Simulation summary

K3ClI2 (P-3m1)
functional: TM
orientationally averaged effective hole mass (harmonic average): 1.181 m_e

TaGaO4 (F-43m)
functional: DFT (r2SCAN)
remark: doubtful
orientationally averaged effective hole mass (harmonic average): 3.526 m_e

RuLa2LiO6 (C2/m)
functional: HSEsol
remark: not the ground state
orientationally averaged effective hole mass (harmonic average): 1.947 m_e
Hill-averaged shear modulus GH: 48.92 GPa
aggregate Young's modulus Y (VRH): 129.7 GPa
maximum local spin moment: 1.779 Bohr magnetons
νH: 0.326
polycrystalline longitudinal sound velocity: 5.259 km s⁻¹
measured: RuLa2LiO6 (P21/c): ordered moment 2.2 μB (powder, for Ru, neutron diffraction)

ZnAgAsSe4 (I-4)
functional: mTASK
remark: doubtful
orientationally averaged effective hole mass (harmonic average): 0.368 m_e